Computed values

## niobium cobalt silicide NbCoSi [F-43m]
DFT-LDA results
elastic constant C44: 116.9 GPa
Poisson's ratio (Hill average): 0.272
longitudinal speed of sound in a polycrystal: 7.321 km/s
transverse speed of sound in a polycrystal: 4.096 km/s
elastic Debye temperature: 561.7 K

## gold bismuth sulfide AuBiS2 [R-3m]
DFT (PBEsol) results
bulk modulus: 52 GPa

## La2Rh2Ag intermetallic [P2/m]
r2SCAN meta-GGA results
density of states within about 0.4 eV of the Fermi level: 0.558 states/eV per atom
highest zone-centre vibration of the computed cell: 164.0 cm⁻¹

## Ca2VO3 [Immm], +0.8% uniaxial strain along [010]
vdW-DF-cx results
largest spin moment on one atom: 2.491 μB

## rocksalt PbSe [Fm-3m], -2.4% uniaxial strain along [111]
PET-OMAD-S (machine-learned potential) results
volume: 28 Å³/atom
observed: unstrained PbSe (Fm-3m): volume = 28.45 Å³/atom (120 K, diffraction)

## zirconium hafnium nitride ZrHf3N4 [I4/mmm]
HSE06 hybrid DFT results
calculated band gap: 0.0 eV

## Cd4SnSiO8 [F-43m]
rSCAN results
remark: doubtful: it includes the strain energy of another functional's geometry
formation energy: -1.7 eV/atom

## MgMnC2O6 [R-3], -1% biaxial strain in the (10-10) plane
SOGGA11 results
net magnetic moment: 0.5 μB/atom

## Gd4Pd3PtBi4 [P-43m]
PET-OMat-S (machine-learned potential) results
lowest optical phonon at the zone centre (negative if imaginary): 70.27 cm⁻¹

## anti-ThCr2Si2-type Er2BiO2 [I4/mmm]
AM05+U results
density of states within about 0.2 eV of the Fermi level: 1.934 states/eV per atom
spin polarisation near the Fermi level: -90.54 %
largest spin moment on one atom: 2.678 μB

## gallium aluminum antimonide GaAl4Sb5 [I-4m2]
DFT-LDA results
hole mass (harmonic mean over directions): 0.164 m_e

## TeS [P1], -2% biaxial strain in the (001) plane
r2SCAN meta-GGA results
remark: doubtful: it relaxed to a cell whose proportions differ from the given one's by over 8%
lowest optical phonon at the zone centre (negative if imaginary): 49.32 cm⁻¹
mean electronic relative permittivity: 10.36
long-wavelength refractive index (mean over directions): 3.219